Simulation summary

crystal, space group, system, method, remark, result, experiment
ordered NiGe0.5Si0.5, Cm, -, PET-OMat-S (machine-learned potential), -, GH 55.45 GPa; Young's modulus (Voigt–Reuss–Hill average) 147.8 GPa, -
ordered MoSe1.5Te0.5, P3m1, -, r²SCAN+rVV10, doubtful: it includes the strain energy of another functional's geometry, E_form -0.61 eV per atom, -
Ag, Im-3m, -, r²SCAN+D3(BJ), -, density of states within about 0.2 eV of the Fermi energy 0.269 states/eV per atom; average electron speed at the Fermi level 14.44 10⁵ m/s; energy relative to the R-3m phase 29.60 meV/atom, -
Sc2BGe2, I4/mmm, -, SevenNet-0 (machine-learned potential), doubtful: it relaxed to a cell whose proportions differ from the given one's by over 8%, bulk modulus B0 65 GPa, -
Ga2TeSe, R3m, -1.5% biaxial strain in the (0001) plane, r²SCAN+D3(BJ), -, strain-induced change in total energy 4.303 meV/atom; average in-plane stress (tensile positive) -1.690 GPa, -
Ce-Ga compound Ce3Ga, Pm-3m, at 1.5 GPa, PBE+SOC, -, calculated energy gap 0.00 eV, -
Fe-Pd compound FePd, P63/mmc, +2% biaxial strain in the (0001) plane, PBEsol, -, density of states within about 0.2 eV of the Fermi energy 0.832 states/eV per atom; average electron speed at the Fermi level 3.481 10⁵ m/s; spin polarization near the Fermi level -64.65 %; largest local spin magnetic moment μ_spin 2.891 Bohr magnetons; average in-plane stress (tensile positive) 6.695 GPa, "unstrained FePd (CuAu type, P4/mmm): ordered moment = 2.9 μB (for Fe, ordered state)"
BeZnS2, P3m1, -, HSE06, -, calculated energy gap 4.19 eV, -
Ca3AsSb, Pm-3m, -, GW (G0W0@PBE), -, calculated energy gap 0.97 eV, -
Ge3Si, R3m, -2.4% biaxial strain in the (11-20) plane, PBEsol, without LO-TO splitting, highest-frequency Γ mode without LO–TO splitting 413 cm⁻¹, -
cubic perovskite NbSrO3, Pm-3m, +2.4% biaxial strain in the (001) plane, PET-OMat-S (machine-learned potential), -, strain-induced change in total energy 16.14 meV/atom; average in-plane stress (tensile positive) 7.659 GPa, -
gallium tin nitride (GaSn2N), P63/mmc, -, PET-OMAD-S (machine-learned potential), -, GH 20.51 GPa; Young's modulus (Voigt–Reuss–Hill average) 55.27 GPa; elastic stiffness coefficient c11 104.4 GPa; elastic stiffness coefficient c12 49.74 GPa; elastic stiffness coefficient c13 43.44 GPa; elastic stiffness coefficient c33 72.62 GPa, -
tantalum titanium cobalt silicide (TaTi2CoSi4), Pmmm, -, PET-OMat-S (machine-learned potential), -, minimum optical phonon frequency ω_min at the Γ point (imaginary modes negative) -173.9 cm⁻¹, -
titanium oxide (TiO2), P42/nmc, -, Buckingham (force field), -, V/N 9.6 Å³/atom, TiO2 (P42/mnm): volume = 10.41 Å³/atom (diffraction)
Al3In3As2Sb4, Cm, -, SevenNet-0 (machine-learned potential), -, bulk modulus B0 45 GPa, -
PtCoNi2Si8, R3m, at 6 GPa, LAK, -, density of states within about 0.4 eV of the Fermi energy 0.181 states/eV per atom, -